Calculated properties

With r2SCAN, we obtain for LaTiNi2Ge2 (P-3m1) a bulk resistivity at room temperature of 47.2 micro-ohm cm.
With r2SCAN, we obtain for Cu5Ge (R32) a bulk resistivity at room temperature of 9.1 micro-ohm cm.
Calculations on HfNbMo2 (Pm) with PBEsol yield a bulk resistivity at room temperature of 15.2 micro-ohm cm.
With PBEsol, we obtain for Ca2ScAg3 (P4/mmm) a bulk resistivity at room temperature of 16.2 micro-ohm cm.
With PBEsol, we obtain for SrPdGa3 (I4mm) a bulk resistivity at room temperature of 16.7 micro-ohm cm.
Calculations on SrRu2Ga3 (P6/mmm) (on the lattice of CaRu2Ga3) with r2SCAN yield a bulk resistivity at room temperature of 39.0 micro-ohm cm.
With PBEsol, we obtain for indium metal (In) (R-3m) (remark: doubtful) a bulk resistivity at room temperature of 12.0 micro-ohm cm. Experimentally, In (I4/mmm) has a resistivity of 8.8 μΩ cm (295 K, as compiled by Gall).
Calculations on Ga2NP (R3m) (under uniaxial strain of +1% in the [1-100] direction) with PBEsol (remark: doubtful) yield a bulk resistivity at room temperature of 52.3 micro-ohm cm.
With r2SCAN, we obtain for Ti2Al3 (P4/m) a bulk resistivity at room temperature of 28.4 micro-ohm cm.
Calculations on ScRhPt2 (P4/mmm) with r2SCAN yield a bulk resistivity at room temperature of 12.4 micro-ohm cm.
Calculations on PdAlO2 (P63/mmc) (on the lattice of PdGaO2) with r2SCAN yield a bulk resistivity at room temperature of 6.5 micro-ohm cm.
Calculations on ScPdGe (P-62m) with PBEsol yield a bulk resistivity at room temperature of 46.5 micro-ohm cm.